We ran r²SCAN on a neutral S monovacancy (V(S)) (next to 2 Nb and 1 W) in a sheet of NbW2S6 (niobium tungsten sulfide) (simulation box of 27 atoms) and found that its height between the outermost atoms is 3.193 Å, its mean outward shift of the defect site's first shell of neighbours is -0.022 Å and its largest shift of a host atom is 0.086 Å.
When a neutral Se self-interstitial (Se(i)) in Mo1 S1 Se1 [P-6m2] (simulation box of 36 atoms) is calculated with LDA, the calculated gap between filled and empty levels is 0.000 eV.
When ordered PbZr0.5Ti0.5O3 [Fm-3m] is calculated with HSE06, the calculated band gap is 3.87 eV.
When a Bi1 Sb1 Se1 Te2(010) slab [Cm] (film thickness 8.5 Å) is calculated with PBE, the ionization energy is 5.06 eV.
We ran revPBE on RhPd [P4/mmm] (remark: doubtful: it includes the strain energy of another functional's geometry) and found that its energy of formation is 0.15 eV/atom.
When an ordered Cd0.5Zn0.5Se0.5Te0.5(11-20) slab [P3m1] (film thickness 4.3 Å) is calculated with PBEsol, the mean distance to the nearest neighbour is 2.467 Å, the distance between the film's outermost nuclei is 2.608 Å and the shortest distance between two atoms is 2.380 Å.
When the (0001) facet of EuCd2As2 (europium cadmium arsenide) [P-3m1] (film thickness 14.5 Å) is calculated with PBE, the net moment is 1.39 μB/atom.
We ran PBEsol on orthorhombic iridium monosilicide and found that its volume is 14.0 Å³/atom. In the lab, it shows a volume of 13.99 Å³/atom (diffraction).
We ran r²SCAN on the (11-20) facet of YAlN2 (yttrium aluminum nitride) [R3m] (film thickness 6.8 Å) (remark: doubtful: it includes the strain energy of another functional's geometry) and found that its surface energy is 0.91 J/m2.
We ran PBEsol on As1 Ga4 N3 [P-43m] and found that its bulk modulus is 136 GPa.
We ran PBE on the (100) surface of BaBiO2Cl [Cmcm] (5.8 Å film) and found that its electron affinity is 3.55 eV.
We ran SevenNet-0 (machine-learned potential) on a neutral H interstitial (H(i)) in GaAlO3 (gallium aluminum oxide) [R32] (40 atoms per supercell, pure elements as reference) and found that its defect formation energy is 1.29 eV.